DFT results

Crystal	Symmetry	System	Theory	Result	expt.
V-Pd compound V₄Pd	Fmmm, orthorhombic	(100) face, 6.1 Å slab	PBEsol	DOS near EF (about ±0.2 eV) 1.133 states/eV per atom; spin polarisation near the Fermi level 8.77 %; maximum local spin moment 1.233 μ_B	-
WSe₃ (tungsten selenide)	P2₁/m, monoclinic	-	HSE06	DOS near EF (about ±0.4 eV) 0.279 states/eV per atom	-
CaF2	Fm-3m	Pd substituting for Ca, 1 in 8	r2SCAN	a-axis lattice constant 5.438 Å; mean dopant-site bond length (CN = 8) 2.348 Å; relative variation of the volume per atom -0.157 %	-
Mg2PN3	Cmc21	Au substituting for P, 1 in 6	DD-RSH-CAM	calculated largest Eg near the Fermi energy 2.417 eV; calculated electronic gap between occupied and empty levels 2.152 eV; total spin moment per cell 2 μ_B; maximum local spin moment 0.399 μ_B	undoped Mg2PN3 (Cmc21): band gap = 5.0 eV (powder, diffuse reflectance)